{"compound": "HfTi2SSe5", "space_group": "P3m1", "system": "on the lattice of HfSn2SSe5", "method": "r2SCAN+D3(BJ)", "mean nearest-neighbour (NN) spacing [angstrom]": 2.607, "average Ti-site bond length (6 nearest neighbors) [angstrom]": 2.607}
{"compound": "rhombohedral BiO3Sc", "space_group": "R3c", "experiment": "BiO3Sc (C2): volume = 13.73 Å³/atom (diffraction)", "method": "MACE-MPA-0 (machine-learned potential)", "mean atomic volume [Å^3/atom]": 14.2}
{"compound": "monoclinic FIO2", "space_group": "Cc", "method": "GW (G₀W₀@r2SCAN)", "calculated E_gap [eV]": 4.03}
{"compound": "tetragonal GaLiS2", "space_group": "I-42d", "method": "r2SCAN+SOC", "directional harmonic mean hole mass ⟨1/mh*⟩⁻¹ [m_0]": 0.622}